DFT-LDA run on Pb2Si3C3Sn2 (R3m) finished: ΔH_f = 0.35 eV/atom
PET-OMat-S (machine-learned potential) run on Pd2Si (P63/mmc), P = 1.5 GPa finished: average volume per atom = 14.3 Å³/atom; vs lab value: Pd2Si (P-62m) at ambient pressure: volume 13.94 Å³/atom (diffraction)
GGA-PBE run on Zr4HfO10 (R-3m), P = 9 GPa finished: lattice constant a = 3.571 angstrom, c lattice constant = 43.73 angstrom, theoretical density = 7.256 g/cm^3, mean NN distance = 2.182 angstrom, shortest bond length from Hf to its first coordination sphere = 2.162 angstrom, distance from hafnium to the furthest atom in its first coordination sphere = 2.180 angstrom
r2SCAN meta-GGA run on TiSO5 (Pnma), +1.6% (001) biaxial strain finished: calculated band-gap energy = 2.56 eV